Computed values

Compound; Space group; Case; measured; Theory; Remark; Result
monoclinic selenious anhydride; P21/m; -; SeO2 (selenolite, P42/mbc): density = 4.16 g/cm³ (calculated from X-ray cell); r²SCAN+rVV10; -; "density 4.07 g/cc; crystal binding energy relative to isolated atoms 3.44 eV/atom; Fermi-level density of states 0.087 per eV per atom"
hexagonal Ni3Mn; P63/mmc; -; -; PET-OMATPES, in a cluster expansion on structures that the potential relaxed and DFT didn't; -; "order–disorder transition temperature from an MLIP-based cluster expansion 1981 K; T for full site disorder (MLIP-based CE) 2016 K; antisite concentration at 1000 K from a cluster expansion fitted to a machine-learned potential 0.4 %; cluster-expansion ordering energy based on a machine-learned interatomic potential 101 meV per atom"
AuAlO2; I-4m2; -; -; hybrid DFT (HSE06); -; "calculated minimum direct energy gap 3.37 eV; density 7.72 g/cc; energy relative to competing phases 141 meV per atom"
monoclinic BiKF4; P21; -; -; DD-r²SCANH with spin-orbit coupling; -; DD-r2SCANH minimum direct gap minus fundamental gap 0.31 eV
cubic Os2NbLu; Fm-3m; (1 1 1) surface; -; DFT (r2SCAN); -; surface energy γ 2.78 J m-2
CaPbTi2O6; R3; -; -; DFT (r2SCAN); -; volume 11.9 A^3/atom
orthorhombic VCo2O4; Imma; -; VCo2O4 (spinel, Fd-3m): saturation moment per atom = 0.03 μB (4 K); r²SCAN+U; the magnetic order is undecided; "largest site-resolved magnetic moment 2.56 μB; magnetization 0.16 T; energy of the lowest non-ferromagnetic order relative to the ferromagnetic state -22 meV per magnetic atom"
trigonal Os2Li; P-3m1; -; -; DFT (r2SCAN); -; ΔEf 0.30 eV/atom
tetragonal Ni2CaAs2; P4/nmm; -; -; DFT (r2SCAN); -; ΔEf -0.72 eV/atom
monoclinic AsS3; C2; -; -; r²SCAN+D4; -; ΔEf -0.08 eV/atom
CuO; P42/mmc; -; -; hybrid DFT (HSE06); -; Eg (HSE06) 2.71 eV
LaMnSi2; Cmcm; -; saturation moment per atom = 0.45 μB (powder, 4.2 K, magnetisation extrapolated to infinite field); DFT-PBEsol; the magnetic order is undecided; magnetic moment 0.46 μ_B/atom